Calculated properties

## tetragonal RuHfPb$_2$O$_6$ [I4/m]
hybrid DFT (HSE06) results
largest spin moment on one atom: 1.543 μB

## CsMnBr3 [P63/mmc]
DFT (PBEsol) results
remark: not the ground state
largest spin moment on one atom: 4.457 μB
experiment: ordered moment = 3.5 μB (CsNiCl3 type, for Mn, 4.5 K)

## CuPtF$_{6}$ (copper platinum fluoride) [R$\bar{3}$], (10$\bar{1}$0) surface plane, 5.8 Å film
DFT (r2SCAN) results
largest spin moment on one atom: 0.885 μB

## beta-BeO, Ru dopant on a Be site, 1 in 16
hybrid DFT (HSE06) results
remark: doubtful: two programs disagree under PBEsol
largest spin moment on one atom: 1.544 μB

## PtVSe₄, two-dimensional structure
WC results
largest spin moment on one atom: 1.290 μB

## Pt$_{3}$VS$_{2}$Se$_{6}$, two-dimensional crystal
DFT (PBEsol) results
remark: doubtful: the moment doesn't fit the electron count, so bands are partly filled on this k-mesh
largest spin moment on one atom: 0.982 μB

## BaMnPtO$_{6}$ (barium manganese platinum oxide) [P312]
PBEsol+SOC results
largest spin moment on one atom: 2.032 μB
largest orbital moment on one atom, in size: 0.079 μB

## Nd$_{2}$Sn$_{2}$O$_{7}$ (neodymium tin oxide) [Fd$\bar{3}$m]
DFT (r2SCAN) results
largest spin moment on one atom: 2.891 μB
experiment: ordered moment = 1.708 μB (pyrochlore, powder, for Nd, 0.06 K, quoted from earlier experiment)

## rhombohedral lithium hexachloroiridate(IV) [R$\bar{3}$, #148]
hybrid DFT (HSE06) results
largest spin moment on one atom: 0.669 μB

## Ag$_{2}$MnCr$_{2}$S$_{6}$ (silver manganese chromium sulfide) [C2/m], (110) surface plane, 10.1 Å film
DFT (r2SCAN) results
largest spin moment on one atom: 3.296 μB

## NdO$_{2}$ (neodymium oxide) [C2/m], (010) surface plane, 6.0 Å film
DFT (PBEsol) results
largest spin moment on one atom: 2.673 μB

## Hf$_{4}$CrN$_{3}$ (hafnium chromium nitride) [P6$_{3}$/mmc], C dopant on a N site (site 2 of 2), 16.7% C
hybrid DFT (HSE06) results
largest spin moment on one atom: 3.350 μB

## Hf2Zr2VSe10 [C2/m]
HSE06+D3(BJ) results
largest spin moment on one atom: 1.598 μB

## HfVSi2O7 [C2]
DFT (r2SCAN) results
largest spin moment on one atom: 2.403 μB

## (110) elpasolite CrNaRb$_{2}$F$_{6}$ surface, 8.9 Å film
DFT (PBEsol) results
largest spin moment on one atom: 2.493 μB

## 1T-SnS$_{2}$, N dopant on a S site, 1 in 18
r2SCAN+D3(BJ) results
remark: doubtful
largest spin moment on one atom: 0.602 μB